At the rVV10 level, W4SSe7 (Pm, no. 6) shows a theoretical widest gap near the Fermi level of 0.899 eV and a theoretical gap between filled and empty levels of 0.899 eV.
At the optB88-vdW level, Na2CaOF2 (P4/mmm) shows a theoretical widest gap near the Fermi level of 2.069 eV and a theoretical gap between filled and empty levels of 2.069 eV.
At the HSE06@PBE level, GaAl3N4 (P3m1) (under +3% of biaxial strain in the (0001) plane) shows a theoretical widest gap near the Fermi level of 4.272 eV and a theoretical gap between filled and empty levels of 4.272 eV. Experimentally, Al0.75Ga0.25N (alloy, wurtzite, P63mc) has a band gap of 5.25 eV (film, 300 K, deep-UV photoluminescence).
At the DFT-LDA level, the neutral Va_{Sc} defect (site 1 of 2) in Sc3In2N5 (R-3m, no. 166) (30-atom cell) (remark: doubtful: the moment doesn't fit the electron count, so bands are partly filled on this k-mesh) shows a theoretical widest gap near the Fermi level of 1.041 eV and a theoretical gap between filled and empty levels of 0.000 eV.
According to HSE06@PBE, the neutral Va_{Se} defect (site 3 of 3) in Mo4S5Se3 (P3m1, no. 156) (36-atom cell) has a theoretical widest gap near the Fermi level of 0.800 eV and a theoretical gap between filled and empty levels of 0.800 eV.
According to HSE06 hybrid DFT, Mg2CdZnS4 (R3m, no. 160) has a theoretical widest gap near the Fermi level of 3.059 eV and a theoretical gap between filled and empty levels of 3.059 eV.
According to PBE+D4, a neutral Cd interstitial in CdAl2Se4 (Fd-3m) (28-atom cell) has a theoretical widest gap near the Fermi level of 0.609 eV and a theoretical gap between filled and empty levels of 0.000 eV. In the lab, undoped CdAl2Se4 (I-4) shows a band gap of 3.07 eV (single crystal, 85 K, transmittance and reflectance).
According to PBE+D3(BJ), Cl substituting for Se (site 2 of 2) in InGa3Se2S2 (P3m1) (1 in 8) (remark: doubtful: the moment doesn't fit the electron count, so bands are partly filled on this k-mesh) has a theoretical widest gap near the Fermi level of 0.677 eV and a theoretical gap between filled and empty levels of 0.000 eV.